Computed values

Sr2MoWO6 (P-1) by DFT (r2SCAN) (remark: without LO-TO splitting) => highest phonon wavenumber at q = 0 (without LO–TO splitting) 717 cm⁻¹
ordered In₀.₅Ga₀.₁₂₅Al₀.₃₇₅P (I4̄m2, tetragonal) by PET-MAD-S 1.6+D3(BJ) (machine-learned potential) (remark: without LO-TO splitting) => highest phonon wavenumber at q = 0 (without LO–TO splitting) 418 cm⁻¹
AlB₂ (P6/mmm, hexagonal) by DFT (r2SCAN) (remark: without LO-TO splitting) => highest phonon wavenumber at q = 0 (without LO–TO splitting) 1003 cm⁻¹; vs measured: highest zone-centre phonon = 980 cm⁻¹ (hexagonal AlB2-type, Raman scattering)
ZnNbHf₂ (P4/mmm, tetragonal) by hybrid DFT (HSE06) (remark: without LO-TO splitting) => highest phonon wavenumber at q = 0 (without LO–TO splitting) 190 cm⁻¹